First-principles data

Crystal & Space group & experiment & Functional & Remark & Rigidity modulus μ of the isotropic aggregate [GPa] & Orientation-averaged Young's modulus [GPa] & Aggregate Poisson's ratio & Elastic stiffness coefficient c$_{11}$ [GPa] & Elastic stiffness coefficient c$_{12}$ [GPa] & Elastic stiffness coefficient c$_{13}$ [GPa] \\
\hline
lithium fluoride & - & shear modulus 51.5 GPa (isotropic-solid value), Young's modulus 91 GPa, Poisson's ratio 0.214, C11 111 GPa (cubic, single crystal, 298 K), C12 47.7 GPa (single crystal, 298 K, adiabatic) & PBE & - & 46.2 & 113 & 0.221 & 108 & 46.5 & 46.5 \\
gamma-TiAl & P4/mmm & TiAl (γ, P4/mmm): shear modulus 75.7 GPa (298 K), Young's modulus 175 GPa, Poisson's ratio 0.238 & r2SCAN+D4 & - & 77.6 & 191 & 0.229 & 211 & 63.6 & 83.8 \\
delta3-molybdenum mononitride & - & shear modulus 190 GPa (ultrasonic sound velocities) & revTPSS & - & 226 & 560 & 0.237 & 565 & 200 & 236 \\
orthorhombic gadolinium ferrite & - & - & optB86b-vdW & - & 72.4 & 191 & 0.319 & 264 & 143 & 135 \\
rock salt sodium fluoride & - & shear modulus 30.7 GPa, Young's modulus 76.99 GPa (NaCl structure, polycrystal, 298 K, Voigt-Reuss-Hill average of single-crystal constants, from single-crystal elastic constants), Poisson's ratio 0.24 (cubic, 293 K, polycrystal average from single-crystal data), C11 97 GPa, C12 24.2 GPa (cubic, single crystal, 298 K) & PBEsol & - & 31.7 & 78.1 & 0.233 & 102 & 22.1 & 22.1 \\
kagome-staircase nickel orthovanadate & - & - & RPBE & - & 58.0 & 149 & 0.286 & 180 & 71.4 & 78.9 \\
rock-salt LaS & Fm-3m & - & r2SCANh & - & 41.9 & 108 & 0.292 & 204 & 28.2 & 28.2 \\
rhombohedral Bi2Te3 & R-3m & shear modulus 18 GPa (polycrystal, 300 K, resonant ultrasound), Young's modulus 47 GPa (polycrystal, 300 K, resonant ultrasound), C11 68.5 GPa (280 K, ultrasound), C12 21.8 GPa (280 K, ultrasound), C13 27.04 GPa (single crystal, 300 K, sound velocity) & vdW-DF-cx & - & 20.2 & 50.1 & 0.236 & 69.3 & 17.3 & 21.4 \\
orthorhombic Co$_2$Sr$_2$O$_5$ & Ima2, No. 46 & - & r2SCAN+rVV10 & - & 48.7 & 128 & 0.313 & 161 & 95.3 & 78.6 \\
dolomite (calcium magnesium dicarbonate) & - & shear modulus 45 GPa (dolomite, isotropic polycrystal average), Young's modulus 116.6 GPa (dolomite), Poisson's ratio 0.295 (dolomite), C11 205 GPa (ultrasonic), C12 69 GPa (Brillouin scattering), C13 57.4 GPa (dolomite, 298 K) & BEEF-vdW & - & 44.2 & 113 & 0.277 & 186 & 59.2 & 48.7 \\
hexagonal In$_2$SrAs$_2$ & P6$_3$/mmc, No. 194 & - & r2SCAN0 & - & 36.2 & 89.0 & 0.227 & 106 & 29.8 & 29.0 \\
monoclinic Cu2GeS3 & Cc & - & r2SCAN+D4 & - & 37.2 & 97.5 & 0.310 & 149 & 59.6 & 50.5 \\
CsCl-type CsI & Pm-3m & shear modulus 7.3 GPa (CsCl type), Young's modulus 18 GPa (cubic, polycrystal, 293 K), Poisson's ratio 0.258 (CsCl type, 298 K, Hill average of measured single-crystal constants, ultrasonic pulse), C11 24.5 GPa (CsCl structure, single crystal, 298 K, adiabatic, ultrasonic), C12 6.7 GPa (300 K) & HSE06+D3 & - & 9.29 & 22.9 & 0.230 & 26.7 & 7.8 & 7.8 \\
alpha-elemental gadolinium & - & shear modulus 22.2 GPa (300 K), Young's modulus 56.19 GPa, Poisson's ratio 0.259 (α, 298 K), C11 67.8 GPa (hexagonal, single crystal, 298 K), C12 25.59 GPa (single crystal, 300 K), C13 20.72 GPa (quoted from Palmer) & r2SCAN+rVV10 & - & 26.1 & 63.9 & 0.225 & 77.8 & 27.0 & 15.0 \\
andradite (Fe$_2$Ca$_3$Si$_3$O$_{12}$) & - & shear modulus 90 GPa (andradite garnet), C11 289 GPa (andradite, garnet, single crystal, 298 K, 96 mol% andradite), C12 92 GPa (andradite, garnet, single crystal, 298 K, 96 mol% andradite) & HSE06+D3 & - & 91.8 & 231 & 0.261 & 298 & 93.3 & 93.3 \\
rock-salt BaSe & Fm-3m & - & MS2 & - & 22.9 & 57.5 & 0.254 & 89.0 & 13.9 & 13.9 \\
NH4Cl & P-43m & - & MS2 & - & 13.8 & 35.0 & 0.274 & 47.2 & 15.1 & 15.1 \\
delta-aluminum oxide hydroxide & Pmn2$_1$, No. 31 & shear modulus 145.2 GPa (single crystal, Brillouin scattering) & HSE06+D3 & - & 155 & 364 & 0.171 & 450 & 76.4 & 104 \\
beta-gallium monosulfide & - & C11 157 GPa (β, single crystal, Brillouin scattering), C12 35.7 GPa (single crystal), C13 15 GPa (β, single crystal, Brillouin scattering) & r2SCAN & - & 17.0 & 41.5 & 0.217 & 118 & 29.7 & 5.0 \\
half-Heusler BiPdGd & - & Young's modulus 102 GPa (half-Heusler, polycrystal, spark plasma sintered, PEM) & r2SCAN+D4 & - & 41.5 & 107 & 0.294 & 142 & 59.2 & 59.2 \\
chalcopyrite copper thiogallate & - & - & vdW-DF2 & - & 30.7 & 78.5 & 0.279 & 84.3 & 45.7 & 46.6 \\
orthorhombic iron(II) orthosilicate & Pnma, No. 62 & shear modulus 50.9 GPa (olivine, single crystal, 298 K, Hill average of single-crystal constants, resonance), Young's modulus 141 GPa (296 K, from the bulk modulus and Poisson's ratio measured by Chung), Poisson's ratio 0.332 (295 K, Voigt-Reuss-Hill average of measured elastic constants) & HSE06+D3 & D3 may have made this false & 53.5 & 143 & 0.337 & 179 & 102 & 103 \\
NaClO3 & P213 & shear modulus 13.56 GPa (cubic, 298 K, Hill average of single-crystal constants, resonance), Poisson's ratio 0.277 (cubic, 298 K, Hill average of single-crystal constants, resonance), C11 49.2 GPa (cubic, single crystal, 298 K), C12 14.1 GPa (single crystal, 293 K, ultrasonic) & r2SCAN+D3 & - & 16.6 & 42.9 & 0.288 & 64.4 & 18.3 & 18.3 \\
cubic niobium(III) nitride & - & shear modulus 165 GPa (Voigt average of elastic constants measured by neutron scattering), Young's modulus 360 GPa (cubic, 298 K), Poisson's ratio 0.26 (sound velocity), C11 608 GPa (295 K, neutron scattering), C12 134 GPa (295 K, neutron scattering) & revPBE+D3 & - & 142 & 374 & 0.314 & 771 & 117 & 117 \\